With DFT (PBEsol), we obtain for monoclinic Ge₄SSe₂Te in P2/m (at 3 GPa) a volume of 21.0 Å3/atom.
With DFT (PBEsol), we obtain for monoclinic AsBe₂P₃Sn₂ in C2 a volume of 20.1 Å3/atom.
Calculations on Ga4AsBi3 in R3m with DFT (r2SCAN) yield a volume of 29.6 Å3/atom.
Calculations on Gd2MoO6 in I-42m with CHGNet 0.3.0 (machine-learned potential) yield a volume of 15.1 Å3/atom.
With MS-PBEl, we obtain for rhombohedral Be₂Mg₃Se₃Te₂ in R3m (at 4 GPa) a volume of 19.4 Å3/atom.
With DFT (LDA), we obtain for monoclinic Pt₂S₂Se₄Zr in Cm a volume of 20.4 Å3/atom.
With PET-MAD-S 1.6 (machine-learned potential), we obtain for cubic RuSn₂ in Fm3̄m a volume of 21.1 Å3/atom. In the lab, RuSn2 (I4/mcm) shows a volume of 19.37 Å³/atom (diffraction).
Calculations on hexagonal PbPd₂ in P6₃/mmc with AM05 yield a volume of 17.4 Å3/atom.
Calculations on tetragonal Nb₈Re in I4/mmm (at 8 GPa) with GAM yield a volume of 17.0 Å3/atom.
Calculations on rock-salt InTe (at 1.5 GPa) with DFT (LDA) yield a volume of 27.7 Å3/atom. Experimentally, InTe (Fm-3m) at ambient pressure has a volume of 29.22 Å³/atom (diffraction).
With DFT (PBEsol), we obtain for TlAgPtF6 in P312 a volume of 18.3 Å3/atom.
With PET-MAD-S 1.6+D3(BJ) (machine-learned potential), we obtain for trigonal HfSe₆Zr₂ in P3̄1c (+2% biaxial strain parallel to (0001)) a volume of 26.0 Å3/atom.
With DFT (PBEsol), we obtain for MgSc4Ir2 in R-3m a volume of 19.3 Å3/atom.
Calculations on trigonal Pt₂Re₂Se₅Te₃ in P3m1 with rVV10 yield a volume of 23.7 Å3/atom.
With DFT (r2SCAN), we obtain for triclinic Cd₂Mg₂Se₃Te in P1 a volume of 29.1 Å3/atom.
Calculations on orthorhombic Cl₂F₂Ge in Fdd2 with rev-vdW-DF2 yield a volume of 23.8 Å3/atom.